{"formula": "Li2SnWO6", "sg": "R3", "xc": "PET-OMat-S+D3(BJ) (machine-learned potential)", "atomic volume [Å3/atom]": 10.6}
{"formula": "SrPbP", "sg": "P-6m2", "xc": "AM05", "atomic volume [Å3/atom]": 28.6}
{"formula": "KMgHBr2", "sg": "Pmmm", "xc": "PBEsol", "atomic volume [Å3/atom]": 22.8}
{"formula": "NaAg2PS4", "sg": "I-42m", "case": "-3.6% uniaxial strain along [001]", "xc": "LDA", "atomic volume [Å3/atom]": 20.7}
{"formula": "ordered Ge0.2Si0.8C", "sg": "I-4m2", "case": "(001) biaxial strain, ε = +1.6%", "xc": "PBE", "atomic volume [Å3/atom]": 11.0}
{"formula": "ordered In0.2Ga0.2Al0.6P", "sg": "Imm2", "case": "(010) biaxial strain, ε = -1.2%", "xc": "PBEsol", "atomic volume [Å3/atom]": 21.0}
{"formula": "ZrTi3O8", "sg": "C2/m", "case": "at 6 GPa", "xc": "PBE", "atomic volume [Å3/atom]": 10.9}
{"formula": "rutile SnO2", "sg": "P4_2/mnm", "case": "under uniaxial strain of -1.5% in the [001] direction", "xc": "CHGNet 0.3.0+D3(BJ) (machine-learned potential)", "atomic volume [Å3/atom]": 12.3, "experiment": "unstrained SnO2 (P42/mnm): volume = 11.92 Å³/atom (diffraction)"}
{"formula": "In2GaAlS5O", "sg": "Cm", "case": "under uniaxial strain of -1.2% in the [010] direction", "xc": "SevenNet-l3i5 (machine-learned potential)", "atomic volume [Å3/atom]": 19.9}
{"formula": "ZrNbGe2S8", "sg": "Immm", "xc": "MACE-MPA-0 (machine-learned potential)", "atomic volume [Å3/atom]": 21.1}
{"formula": "GaAlInP3", "sg": "P3m1", "case": "P3m1 ordering, 50% unlike pairs", "xc": "r2SCAN", "atomic volume [Å3/atom]": 22.1}
{"formula": "Hf2Ta", "sg": "P3m1", "xc": "LDA", "atomic volume [Å3/atom]": 19.3}